Computed values

DFT (PBEsol) gives Ga12Te3Se3S4 (P2/m) a cell volume per atom of 20.5 A^3/atom.

SevenNet-l3i5 (machine-learned potential) predicts that Ba1 Cu2 Mg1 (#166) has a cell volume per atom of 25.6 A^3/atom.

HSE06 hybrid DFT gives ZrPd6Sb (P4/mmm) a cell volume per atom of 16.0 A^3/atom.

DFT (PBEsol) gives Ag3 Ca3 Pd1 Sr1 (#25) a cell volume per atom of 24.4 A^3/atom.

BLYP+D3(BJ) gives Al1 Ba1 Bi1 O6 Pb1 (#216) a cell volume per atom of 13.8 A^3/atom.

MACE-MPA-0 (machine-learned potential) gives Co3 Mn1 Pt3 Re2 V3 (#2) a cell volume per atom of 13.3 A^3/atom.

r2SCAN meta-GGA predicts that Cs2 F1 Ga1 H4 (#123) has a cell volume per atom of 20.4 A^3/atom.

DFT (PBEsol) gives Cu8 Sn3 (#12) a cell volume per atom of 14.2 A^3/atom.

DFT (PBEsol) gives Sb4 Se1 Te5 (#44) a cell volume per atom of 29.7 A^3/atom.

DFT (PBEsol) predicts that Co1 Ru1 Sc1 Zr1 (#216) has a cell volume per atom of 15.8 A^3/atom.

DFT (PBEsol) gives V4CoOs3 (Im-3m) a cell volume per atom of 13.0 A^3/atom.

Experimentally, Pd2Si (P-62m) has a volume of 13.94 Å³/atom (diffraction). HSE06 hybrid DFT gives dipalladium silicide (#189) a cell volume per atom of 14.0 A^3/atom.

Experimentally, Fe3Pd (Pm-3m) has a volume of 13.91 Å³/atom (diffraction). r2SCAN meta-GGA gives L12 Fe3Pd a cell volume per atom of 13.0 A^3/atom.

DFT (PBEsol) gives SrLa7 (Immm) a cell volume per atom of 36.1 A^3/atom.

PET-OMat-S (machine-learned potential) gives Mn4FePtNi4 (P4mm) (remark: doubtful: it relaxed to a cell whose proportions differ from the given one's by over 8%) a cell volume per atom of 12.7 A^3/atom.

r²SCAN+rVV10 gives Ca3IrAl3Si2 (P-62m) a cell volume per atom of 19.6 A^3/atom.

r2SCAN meta-GGA predicts that Mo2 Nb3 W1 (#8) has a cell volume per atom of 16.7 A^3/atom.

r²SCAN+rVV10 predicts that Mg3Y2Co2 (P2/m) has a cell volume per atom of 21.3 A^3/atom.

Measurements on ZrTe (P63/mmc) find a volume of 22.75 Å³/atom (diffraction). BEEF-vdW gives NiAs-type ZrTe (P63/mmc) a cell volume per atom of 24.3 A^3/atom.

DFT-LDA gives As3 Be2 Ge2 P1 (#5) a cell volume per atom of 18.6 A^3/atom.

DFT (PBEsol) predicts that Ag1 In2 Ni2 (#164) has a cell volume per atom of 16.7 A^3/atom.

PET-OMat-S (machine-learned potential) gives Cu3 Mn1 N1 (#221) a cell volume per atom of 11.9 A^3/atom.

r2SCAN meta-GGA gives C5 Ti1 Zr4 (#139) a cell volume per atom of 12.6 A^3/atom.

DFT (PBEsol) predicts that Fe2CoNi5 (Cmmm) has a cell volume per atom of 10.6 A^3/atom.